Computed values

According to HSE12, Si3Ge5O16 (space group P1) (at 3 GPa) has a calculated lowest direct bandgap of 6.808 eV. At the EAM (force field) level, AgPt5 (space group P4/mmm, No. 123) (+0.8% biaxial strain in the (100) plane) shows an atomic volume of 15.3 Å³/atom. According to r2SCAN meta-GGA, ZrAl3-type InPd3 (space group I4/mmm, No. 139) (-1% biaxial strain in the (110) plane) has a calculated bandgap energy of 0.00 eV. According to MEAM (force field), NiCo2Fe5 (space group P4_2/mmc, No. 131) has an atomic volume of 11.6 Å³/atom. According to DFT (PBEsol), cesium hexafluoroiodate(V) (CsIF6) (space group R-3m, No. 166) (remark: doubtful) has a hole effective mass (harmonic mean over directions) of 5.246 mₑ. According to PET-OMat-S (machine-learned potential), Ag3Cr (space group Pm-3m, No. 221) has an atomic volume of 17.6 Å³/atom. According to r²SCAN+D3(BJ), TiPtTe4 (space group P2/m) has a DOS within ~0.2 eV of EF of 0.512 states/eV per atom. At the DFT (PBEsol) level, BeAg2GeSe4 (space group Ama2) shows an E_form of -0.21 eV/atom. At the DFT-LDA level, C6H8I4Hg2N2 (space group P-1) shows a calculated lowest direct bandgap of 2.111 eV. According to LAK, Pd2Co (space group C2/m, No. 12) (spins ferromagnetic) has a DOS within ~0.2 eV of EF of 0.672 states/eV per atom, a spin polarisation of the electronic states near the Fermi level of -66.78 % and a maximum local spin moment of 2.270 μB. At the DFT (PBEsol) level, YGa3 (space group Pm-3m) (remark: doubtful) shows a DOS within ~0.2 eV of EF of 0.437 states/eV per atom and a mean magnitude of the group velocity on the Fermi surface of 6.530 10⁵ m/s. As measured, MoO3 (Pnma) has a volume of 12.69 Å³/atom (diffraction). According to r2SCAN meta-GGA, molybdic anhydride (MoO3) (space group P-42_1m, No. 113) has an atomic volume of 14.2 Å³/atom. At the PBEsol+DMFT level, Au2NiCo3Mn2N (space group Fmm2, No. 42) (-0.75% biaxial strain in the (001) plane) shows a largest persistent d-electron local moment in the paramagnet of 3.579 μB and a maximum equal-time d-shell moment of 3.741 μB. According to r2SCAN meta-GGA, AgSr2LiP2 (space group P-6m2, No. 187) has a hole effective mass (harmonic mean over directions) of 0.169 mₑ, an isotropic shear modulus μ (Hill approximation) of 39.42 GPa, a Hill-averaged Young's modulus of 95.46 GPa, a C11 of 126.2 GPa and a C12 of 35.14 GPa. According to DFT (PBEsol), PbGeTeO6 (space group P312, No. 149) has a calculated bandgap energy of 1.94 eV. At the r2SCAN meta-GGA level, HgAl2Po4 (space group I-4) shows a hole effective mass (harmonic mean over directions) of 0.130 mₑ.